optB88-vdW predicts that intermetallic TiTaWRu [P4mm] has an atomic volume of 16.0 Å3/atom.

PET-OMat-S (machine-learned potential) gives Ge3 N8 Si1 Sn2 [R3m] (uniaxially strained by +0.75% along [0001]) an atomic volume of 11.1 Å3/atom.

r2SCAN gives SrPd<sub>2</sub>Sb (strontium palladium antimonide) [R-3m] an atomic volume of 23.8 Å3/atom.

optB88-vdW predicts that intermetallic MgLaAg<sub>2</sub>Al [I-4m2] has an atomic volume of 22.7 Å3/atom.

rMS-RPBEl predicts that La3Au3BiSbPH3 [R3] has an atomic volume of 20.1 Å3/atom.

PBEsol predicts that Ti2Nb2CN3 [P4mm] has an atomic volume of 10.1 Å3/atom.

r2SCAN+rVV10 gives Br3 Cl1 K1 O1 V1 [P1] an atomic volume of 25.0 Å3/atom.

PBEsol gives KTlCl<sub>4</sub> (potassium thallium chloride) [I4<sub>1</sub>/a] an atomic volume of 30.2 Å3/atom. In the lab, it shows a volume of 30.33 Å³/atom (diffraction).

PBEsol predicts that InGa<sub>3</sub>Al<sub>2</sub>Sb<sub>6</sub> (indium gallium aluminum antimonide) [Pmm2] has an atomic volume of 29.7 Å3/atom.

r2SCAN gives Al1 In1 Mg1 S1 Se3 [P1] an atomic volume of 26.6 Å3/atom.

r2SCAN-L predicts that half-Heusler TiPtGe [F-43m] has an atomic volume of 17.7 Å3/atom.

MEAM (force field) predicts that V5Pd [Cmmm] (at 3 GPa) (remark: doubtful: it relaxed to a cell whose proportions differ from the given one's by over 8%) has an atomic volume of 13.9 Å3/atom.

r2SCAN+SOC gives Ge5 S1 Se2 Te2 [I4mm] an atomic volume of 24.4 Å3/atom.

HSE06+D3 predicts that Cl1 Mg1 O1 [C2/m] has an atomic volume of 15.6 Å3/atom.

HSE06 predicts that YAlSi (yttrium aluminum silicide) [Cmcm] has an atomic volume of 21.8 Å3/atom. In experiments on it, the volume is 19.57 Å³/atom (diffraction).

PBEsol+D3(BJ) gives Br1 F2 Rb1 [R-3m] an atomic volume of 25.8 Å3/atom.

r2SCAN predicts that C2 Si1 Ti1 [P-4m2] (external pressure of 1.5 GPa) has an atomic volume of 11.7 Å3/atom.

PBEsol predicts that diyttrium carbide [Cmcm] has an atomic volume of 22.8 Å3/atom. Measurements on Y2C (R-3m) find a volume of 22.71 Å³/atom (diffraction).

TM predicts that Bi3 Sc6 Se2 Te1 [C2/m] has an atomic volume of 23.9 Å3/atom.

HSE06 gives intermetallic Ta<sub>4</sub>CuPtAl<sub>4</sub> [Amm2] an atomic volume of 15.8 Å3/atom.

HSE06 gives Rb<sub>2</sub>CaMgF<sub>6</sub> (rubidium calcium magnesium fluoride) [Fm-3m] (external pressure of 3 GPa) an atomic volume of 14.9 Å3/atom.

r2SCAN predicts that intermetallic CsK<sub>3</sub>BeBi<sub>2</sub> [R3m] has an atomic volume of 45.1 Å3/atom.

PBEsol+D3(BJ) predicts that BeHg<sub>2</sub>O<sub>3</sub> (beryllium mercury oxide) [Imm2] has an atomic volume of 12.6 Å3/atom.

r2SCAN gives MgLa2InN [P4/mmm] an atomic volume of 24.0 Å3/atom.

GAM gives Pb2SeS [C2/m] an atomic volume of 30.6 Å3/atom.

AM05 gives CuAlSiSe4 [I-4] an atomic volume of 22.4 Å3/atom.

r2SCAN+D3(BJ) predicts that La2 O4 Se1 Te1 Y2 [Amm2] has an atomic volume of 19.7 Å3/atom.

MACE-MPA-0 (machine-learned potential) gives intermetallic Ta<sub>2</sub>TiAl<sub>9</sub> [Fmmm] an atomic volume of 15.4 Å3/atom.

HSE06 gives Ge1 Li2 Mo1 N4 [I-4] (+1% (001) biaxial strain) an atomic volume of 11.9 Å3/atom.

r2SCAN predicts that Na<sub>3</sub>AuO (sodium gold oxide) [Pm-3m] (+2% (001) biaxial strain) has an atomic volume of 19.2 Å3/atom.

HSE06 gives CsRbCaBrI3 [Imm2] an atomic volume of 47.9 Å3/atom.

MACE-MPA-0 (machine-learned potential) predicts that MgZn<sub>3</sub>S<sub>4</sub> (magnesium zinc sulfide) [Pm] has an atomic volume of 21.0 Å3/atom.